Simulation summary

With PET-OMAD-S (machine-learned potential), we obtain for PtCuAl2 [P2/m] a formation energy per atom of -0.5 eV per atom. Calculations on diamond-cubic Ge with GFN1-xTB (tight binding) yield a V/N of 24 Å³ per atom. Experiment gives Ge (Fd-3m) a volume of 22.63 Å³/atom (diffraction). Calculations on wurtzite ZnO [P6$_3$mc] with r²SCAN yield a hole eff. mass (directional harmonic avg.) of 0.568 m₀. When it is measured, the hole mass is 0.59 m_e (wurtzite, single value). Calculations on Mo [Im$\bar{3}$m] with MEAM (force field) yield a V/N of 16 Å³ per atom. In the lab, Mo (Im-3m) shows a volume of 15.59 Å³/atom (diffraction). Calculations on Cs2AgSbCl6 double perovskite [Fm-3m] (at 4 GPa) with GGA-PBE yield a V/N of 29 Å³ per atom. In experiments on Cs2AgSbCl6 (Fm-3m) at ambient pressure, the volume is 30.32 Å³/atom (213 K, diffraction). Calculations on NiSe [P6$_3$/mmc] (in the unit cell of NiS) with RPBE yield a net magnetic moment μ of 0.0 Bohr magnetons per atom. With TASK, we obtain for Ga$_2$InN$_3$ [I$\bar{4}$m2] a CBM effective mass of 0.14 m₀. With GGA-PBEsol, we obtain for 2H-SiC [P63mc] (+2.25% shear strain between [0001] and [11-20]) a CBM effective mass of 0.35 m₀. Experiment gives unstrained SiC (phase not stated) an electron mass of 0.6 m_e. Calculations on ordered Mg$_{0.5}$Zn$_{0.5}$O [P3m1] (biaxially strained by +1.5% in the (0001) plane) with DFT-LDA yield a V/N of 12 Å³ per atom. With GGA-PBEsol, we obtain for GaBAs$_2$ [R3m] (biaxially strained by -0.75% in the (0001) plane) a C33 of 234.1 GPa, a C44 of 58.43 GPa, a strain-induced change in total energy of 1.629 meV/atom, a mean biaxial stress (tension positive) of -1.593 GPa, a Hill-averaged Poisson ratio of 0.223 and a longitudinal sound velocity v$_l$ (polycrystalline) of 5.871 km s⁻¹. With RPBE, we obtain for ordered Sc$_{0.5}$Al$_{0.5}$N [P$\bar{4}$m2] a V/N of 13 Å³ per atom. With MACE-MPA-0 (machine-learned potential), we obtain for TiIrAl [I4mm] a C44 of 75.14 GPa, a Hill-averaged Poisson ratio of 0.311, a longitudinal sound velocity v$_l$ (polycrystalline) of 5.233 km s⁻¹, a S-wave velocity of the polycrystalline material of 2.741 km s⁻¹ and a Debye temperature (elastic) of 368.9 K. Calculations on NaCl-type SrTe (biaxially strained by +1.2% in the (111) plane) with PET-OMat-S (machine-learned potential) yield a strain-induced change in total energy of 1.838 meV/atom and a mean biaxial stress (tension positive) of 0.643 GPa. Calculations on delafossite AgInO$_2$ [R$\bar{3}$m] (biaxially strained by +0.5% in the (0001) plane) with vdW-DF-cx yield a calculated direct band gap of 1.089 eV. Experimentally, unstrained AgInO2 (3-layer polytype, R-3m) has a smallest direct gap of 3.0 eV (powder, diffuse reflectance). With revPBE, we obtain for zinc-blende InP [F$\bar{4}$3m] ([001] axis strained uniaxially by -0.75%) a CBM effective mass of 0.03 m₀. In experiments on unstrained InP (F-43m), the electron mass is 0.077 m_e (conductivity). With GGA-PBEsol, we obtain for L12 Ag$_3$In (under an applied pressure of 2.5 GPa) a Hill-averaged Poisson ratio of 0.382, a longitudinal sound velocity v$_l$ (polycrystalline) of 3.885 km s⁻¹, a S-wave velocity of the polycrystalline material of 1.699 km s⁻¹ and a Debye temperature (elastic) of 220.7 K.